{"compound": "B4AlSb2PAs2", "space_group": "Imm2", "method": "HSE06", "calculated energy gap [eV]": 1.24}
{"compound": "magnesium dioxide (MgO₂)", "space_group": "Pa3̄", "system": "Sb_Mg defect, 1 in every 16 substituted", "method": "sX-LDA", "calculated width of the largest electronic gap close to EF [eV]": 2.737, "calculated energy separation between the highest filled and lowest empty states [eV]": 0.000, "net spin magnetic moment per cell [μ_B]": 1, "maximum spin magnetic moment on a single atom [μ_B]": 0.115, "experiment": "MgO2 (Pa-3): optical gap 4.41 eV (nanostructure, UV-Vis absorption)"}
{"compound": "(101)-oriented Ta₄CoP surface", "space_group": "P4/mcc", "system": "thickness t = 3.8 Å", "method": "HSE06", "density of states N(E) averaged over approximately EF ± 0.2 eV [states/eV per atom]": 0.584}
{"compound": "Rh3BSn", "space_group": "I4/mcm", "system": "(100) surface, 11.4 Å film", "method": "r2SCAN+SOC", "remark": "doubtful: it includes the strain energy of another functional's geometry", "surface formation energy [J/m^2]": 1.68}